Simulation summary

trigonal TiVMoN$_{3}$ (space group P3m1) by r²SCAN → density of states within about 0.2 eV of the Fermi level 0.499 states/eV per atom
LiAgFeF4 (space group Pc) by PBE+U → lattice constant a 6.162 Å, lattice constant b 5.583 Å, lattice constant c 5.619 Å, β of the conventional cell 111.6 °
Mn2AlB2 MAB phase (space group Cmmm), spins alternating (001) planes by GGA-PBE → volume 9.1 Å³/atom; vs expt.: Mn2AlB2 (Cmmm): volume = 9.35 Å³/atom (diffraction)
orthorhombic TiVO$_{4}$ (space group Pmn2$_{1}$), under biaxial strain of +1.5% in the (001) plane by GGA-PBEsol → net magnetic moment 0.17 μB/atom
rhombohedral OsAgS$_{3}$ (space group R3c), under biaxial strain of -2% in the (0001) plane by GGA-PBE → lattice constant a 6.167 Å, lattice constant c 16.45 Å, density 7.249 g/cm³, mean distance to the nearest neighbour 2.334 Å, shortest distance from Ag to its first shell of neighbours 2.493 Å, longest distance from Ag to its first shell of neighbours 2.574 Å
monoclinic AlB$_{5}$P$_{6}$ (space group Pm) by rev-vdW-DF2 → computed smallest direct gap 0.575 eV
YSc2N3 (space group C2/m), +1% biaxial strain in the (001) plane by GGA-PBE → volume 12.8 Å³/atom
rhombohedral Mg$_{2}$Cd$_{2}$HgSe$_{5}$ (space group R3m), in the unit cell of Mg$_{2}$Cd$_{2}$HgS$_{5}$ by GGA-PBEsol → hole mass (harmonic mean over directions) 0.210 m_e